compound & symmetry & system & experiment & theory & computed VBM–CBM gap [eV] \\
\hline
AuPd2AgSn2 & P3m1 & on the lattice of AuPd2NiSn2 & - & HSE & 0.00 \\
MgY$_{2}$O$_{4}$ & Cmce, no. 64 & - & - & HSE & 5.73 \\
CuScO$_{2}$ (copper scandium oxide) & Fdd2, no. 43 & - & CuScO2 (phase not stated): optical gap 3.3 eV & r²SCAN & 2.46 \\
HfSn$_{2}$TiS$_{8}$ & C2/m, no. 12 & - & - & HSE & 1.01 \\
TaAsP & P2/c, no. 13 & - & - & HSE & 0.00 \\
MgGeN2 & Cm & - & MgGeN2 (Pna21): band gap 4.28 eV (film, optical transmittance) & TASK & 2.63 \\
AlPO$_{4}$ (aluminum orthophosphate) & Cmcm, no. 63 & - & AlPO4 (phase not stated): optical gap 8.1 eV & GW (G0W0@r2SCAN) & 8.61 \\
C$_{5}$H$_{16}$N$_{2}$O$_{10}$P$_{2}$ & P-1, no. 2 & at 0.5 GPa & - & DD-PBE0 & 7.54 \\
VCrGaC & P3m1, no. 156 & P3m1 ordering, 33% unlike pairs & - & HSE & 0.00 \\
Nb$_{2}$Mo$_{2}$CN$_{3}$ & P3m1, no. 156 & +2.4% axial strain in the [0001] direction & - & r²SCAN & 0.00 \\
AgAlSTe & P1, no. 1 & P1 ordering, 58% unlike pairs & - & r²SCAN & 1.53 \\
C20H20F6O4PS12 & P-1 & +0.75% uniaxial strain along [010] & - & r2SCAN+D4 & 0.00 \\